* SrMgLaIn (F-43m), (110) surface, 5.6 Å film: r2SCAN meta-GGA surface energy per unit area 0.59 J/m²
* orthorhombic GdCrO3: HISS (remark: not the ground state) theoretical band-gap energy 5.33 eV; vs expt.: band gap = 3.21 eV (powder, UV-Vis diffuse reflectance)
* La2 Mg1 O6 Sn1 (R-3), substitutional Hf on the La site, substitution level 1/6: TASK net magnetic moment of the simulation cell (spin only) 1 μB, maximum local spin moment 0.360 μB
* YAuGa6 (P4/mmm): TM D(E) averaged from about 0.4 eV below to about 0.4 eV above EF 0.257 states/eV per atom
* MnAlSi (I4mm): optPBE-vdW (remark: doubtful) mh* (harmonic average over directions) 1.128 mₑ
* Rh5Al (Cmmm): r2SCAN meta-GGA formation enthalpy -0.32 eV atom⁻¹
* omega-Ti: r²SCAN+D3(BJ) D(E) averaged from about 0.4 eV below to about 0.4 eV above EF 1.003 states/eV per atom
* Cu8 S4 Se1 Te3 (P1): WC D(E) averaged from about 0.4 eV below to about 0.4 eV above EF 0.246 states/eV per atom
* Br1 H1 I1 Y1 (P6_3mc): r²SCAN+D3(BJ) mh* (harmonic average over directions) 0.930 mₑ
* Al4 Cd1 S1 Sb4 (R3m), (11-20) slab, 8.7 Å thick film: WC (remark: doubtful: it includes the strain energy of another functional's geometry) surface energy per unit area 0.58 J/m²
* Pd1 Rh3 (P4/mmm), (110) slab, 3.8 Å thick film: DFT (PBEsol) workfunction 5.29 eV
* As1 Ga1 In2 P2 (Cm), (010) slab, 10.2 Å thick film: PBEsol+D3(BJ) electron affinity (EA) 4.13 eV
* Ni2 Si2 Zr1 (I4/mmm), substitutional Co on the Si site, substitution level 1/10: r2SCAN meta-GGA a 3.727 Å, cell parameter along the c axis 9.727 Å, avg. dopant–NN distance (5 neighbors) 2.317 Å, volume change per atom -0.364 %
* Hf1 Nb2 Si2 (P4/mbm), (100) slab, 3.4 Å thick film: MS0 (remark: doubtful: it includes the strain energy of another functional's geometry) surface energy per unit area 2.76 J/m²
* Cd6 S1 Se7 Zn2 (P3m1), neutral Se vacancy (site 1 of 7), periodic cell with 48 atoms: HSE06 hybrid DFT theoretical largest energy gap near the Fermi level 1.348 eV, theoretical ε(lowest unoccupied) − ε(highest occupied) 1.348 eV
* HfTaW2Si2 (Fmm2), neutral Ta-on-W antisite, 36-atom cell: r2SCAN meta-GGA mean outward relaxation of the nearest neighbours around the defect 0.011 Å, max. displacement of host atoms 0.070 Å
* Ag1 Ba2 N1 Rh1 (P4/mmm), substitutional Mn on the Ag site, substitution level 1/6: r2SCAN meta-GGA D(E) averaged from about 0.4 eV below to about 0.4 eV above EF 0.433 states/eV per atom, spin polarisation near the Fermi level -8.35 %, net magnetic moment of the simulation cell (spin only) 4.782 μB, maximum local spin moment 4.759 μB
* Ca2Pt3AlGe4 (P-4m2): BEEF-vdW D(E) averaged from about 0.4 eV below to about 0.4 eV above EF 0.414 states/eV per atom
* NbVRu2 (P4/mmm), (110) surface, 4.1 Å film: HISS theoretical band-gap energy 0.00 eV
* hexagonal CdSe, substitutional Hg on the Cd site, substitution level 1/18: r2SCAN meta-GGA substitution energy E_sub 1.06 eV
* D03 Fe3Si, substitutional Au on the Fe site (next to 8 Fe), substitution level 1/24: r2SCAN meta-GGA D(E) averaged from about 0.4 eV below to about 0.4 eV above EF 0.738 states/eV per atom, spin polarisation near the Fermi level -45.01 %, net magnetic moment of the simulation cell (spin only) 51.12 μB, maximum local spin moment 2.696 μB
* C2 Ge5 Si9 (Pmm2), neutral interstitial Cu, periodic cell with 32 atoms: HSE12s D(E) averaged from about 0.4 eV below to about 0.4 eV above EF 0.107 states/eV per atom
* Ge5 Si11 (Cm), neutral Ge vacancy (site 2 of 5), 32-site supercell, μ_Ge at the Ge-rich limit: r2SCAN meta-GGA E_f 3.60 eV
* α-quartz SiO2 (P3_221), substitutional Na on the Si site, 16.7% Na doping: PBEsol+SOC (remark: doubtful: the cell's symmetry or starting geometry may have kept it from a lower structure) theoretical largest energy gap near the Fermi level 4.158 eV, theoretical ε(lowest unoccupied) − ε(highest occupied) 0.000 eV; vs expt.: undoped SiO2 (quartz, P3121): band gap = 9.0 eV (approximate)
* Fe2 O5 Zr1 (Cmcm): r2SCAN meta-GGA a 3.795 Å, unit-cell parameter b 10.07 Å, cell parameter along the c axis 10.38 Å
* HfZr5B3N2 (Cm): MS-B86bl (remark: doubtful: it includes the strain energy of another functional's geometry) mixing enthalpy with respect to C2/m Zr6B3N2 and C2/m Hf6B3N2 0.335 meV per atom
* Cd5 Mg2 S1 Te6 (Cm), substitutional Se on the Te site (site 5 of 6), substitution level 1/12: AM05 (remark: doubtful: it includes the strain energy of another functional's geometry) substitution energy E_sub -0.41 eV
* Co4 Fe1 Mn3 (Pmm2): DFT-LDA (remark: doubtful: it includes the strain energy of another functional's geometry) mixing enthalpy with respect to Pmm2 Mn3Fe5 and Pmm2 Mn3Co5 -9.994 meV per atom
* Al2 Cu2 Ir1 Ni1 Ti2 (P-4m2): r2SCAN meta-GGA D(E) averaged from about 0.4 eV below to about 0.4 eV above EF 0.538 states/eV per atom
* TiV5, (110) film, about 14 Å thick ({211} on the underlying cubic axes), with Cr for the outermost V: DFT-LDA workfunction 4.19 eV
* Ga1 Ge1 Mn1 (I4/mmm): DFT (PBEsol) lowest ω_opt(Γ) (< 0 if imaginary) 102.8 1/cm
* Al4 Co1 Cu3 (P4/mmm), (110) slab, 4.1 Å thick film: WC net magnetic moment μ 0.09 μ_B/atom